DFT results

In experiments on DyFeO3 (Pnma), the band gap is 2.1 eV (nanostructure). According to HSE06, DyFeO3 in Pnma (remark: 4f levels left out) has a calculated direct gap E$_g$^dir of 3.64 eV.
At the HSEsol level, Li$_4$GeS$_4$ in Pnma, No. 62 shows a ΔE$_f$ of -1.18 eV per atom.